rubidium indium molybdate (#164), neutral vacant Mo site (Va<sub>Mo</sub>), supercell size: 36 atoms by GGA-PBEsol => M<sub>tot</sub> per cell 6 Bohr magnetons, maximum local spin moment 1.608 Bohr magnetons
Hf<sub>2</sub>SnS<sub>5</sub>Se, vanadium substituting for Hf (next to 6 S) in a sheet, 1 in every 6 substituted by r²SCAN => ionization potential (IP) 6.39 eV
Al3AsSb2 (P63mc), (10-10) surface, 11.0 Å film by HSEsol => calculated E<sub>gap</sub> 1.30 eV
Cu2ZnSnS4 (I-4), Na substituting for Zn, 1 in 4 by BEEF-vdW (remark: doubtful) => substitutional energy 0.11 eV
ErTiSi (#129) by r²SCAN+SOC => magnetic moment per atom 1.17 μB per atom
Pt<sub>2</sub>Pd<sub>3</sub> (#139) by PBEsol+DMFT => largest persistent d-electron local moment in the paramagnet 0.103 Bohr magnetons, maximum short-time (τ = 0) d-shell moment 0.784 Bohr magnetons
(1 0 0) orthorhombic yttrium indium oxide surface, 11.6-Å-thick slab by MS0 => calculated E<sub>gap</sub> 2.44 eV; vs experimental value: bulk YInO3 (P63cm): band gap = 3.8 eV (powder, diffuse reflectance edge)
manganese(II) oxide (#131) by r²SCAN => a-axis length 3.000 angstrom, cell parameter along the c axis 5.193 angstrom, ρ 5.041 g/cm3, mean nearest-neighbour distance 1.984 angstrom, average distance from Mn to its 4 nearest neighbors 1.984 angstrom; vs experimental value: MnO (manganosite, Fm-3m): density = 5.365 g/cm³ (from cell volume)